Calculated properties

Al2PAs in R3m; GW (G₀W₀@PBE); calculated lowest direct bandgap: 2.967 eV
Cu2K2SeTe in P4mm, tetragonal; DFT (PBEsol); calculated lowest direct bandgap: 0.422 eV
HfO4Ti in P-3m1, trigonal; HSEsol; calculated lowest direct bandgap: 3.955 eV
cubic AlLaO3 in Pm-3m, cubic, +0.8% biaxial strain in the (001) plane; HSE06@PBE; calculated lowest direct bandgap: 5.243 eV [expt.: unstrained AlLaO3 (R-3c): band gap 5.6 eV (single crystal, optical measurement)]
O8Si3Sn in C2/m, monoclinic; SCAN; calculated lowest direct bandgap: 4.091 eV
LiNaNb2O6 in R3, rhombohedral, +0.75% biaxial strain in the (11-20) plane; HSE06@PBE; calculated lowest direct bandgap: 5.048 eV
CsKAgInCl6 in P42/mmc; HSE06@PBE; calculated lowest direct bandgap: 2.005 eV
ilmenite-type O3SnZn; rev-vdW-DF2; calculated lowest direct bandgap: 1.446 eV [expt.: band gap 3.7 eV (powder, optical absorption)]
O6Pb2SnTi in Pmm2, orthorhombic, +2.4% biaxial strain in the (001) plane; DFT (PBE); calculated lowest direct bandgap: 2.079 eV
O5TiW in I4mm, tetragonal; GW (G₀W₀@PBEsol); calculated lowest direct bandgap: 2.023 eV
Al2InN5Sc2 in C2/m, monoclinic, +1% biaxial strain in the (010) plane, other dimensions held; DFT (PBEsol); calculated lowest direct bandgap: 1.934 eV
GeS2, sheet; HSE06 hybrid DFT; calculated lowest direct bandgap: 2.777 eV
B2BaO6Zr in R-3, rhombohedral, -2% biaxial strain in the (0001) plane; PW91; calculated lowest direct bandgap: 4.679 eV
Ge4S2SeTe in Cm, monoclinic, +3% uniaxial strain along [001]; GW (G₀W₀@PBE); calculated lowest direct bandgap: 0.434 eV
Mg2O6TiZr in Fm-3m, cubic; HSE06 hybrid DFT; calculated lowest direct bandgap: 2.523 eV
C2SiTi in P-4m2, tetragonal; HSE06 hybrid DFT; calculated lowest direct bandgap: 1.621 eV
GeHf5N8 in Pm, monoclinic; HSE06 hybrid DFT; calculated lowest direct bandgap: 2.554 eV
cubic Cs3Sb in Fm-3m, +1.2% uniaxial strain along [110]; DFT (PBE); calculated lowest direct bandgap: 1.166 eV [expt.: unstrained Cs3Sb (alloy, Fd-3m): band gap 1.6 eV (300 K)]
As4In5P in R3m, rhombohedral; PBE0; calculated lowest direct bandgap: 0.921 eV
B4 OZn; HSEsol; calculated lowest direct bandgap: 2.286 eV [expt.: band gap 3.4 eV]
MgO3Ti in R3m, rhombohedral; HSE06 hybrid DFT; calculated lowest direct bandgap: 4.653 eV [expt.: MgO3Ti (R-3): band gap 3.7 eV (298 K)]
alpha-LiFeO2-type InLiO2; optB88-vdW; calculated lowest direct bandgap: 2.411 eV
MoSSe4Te3W3 in Pm, monoclinic, +3.38% shear strain between [100] and [010]; HSE06 hybrid DFT; calculated lowest direct bandgap: 1.249 eV
In5Ga3Se8 in P3m1, +2.4% shear strain between [0001] and [1-100]; DFT-LDA; calculated lowest direct bandgap: 0.190 eV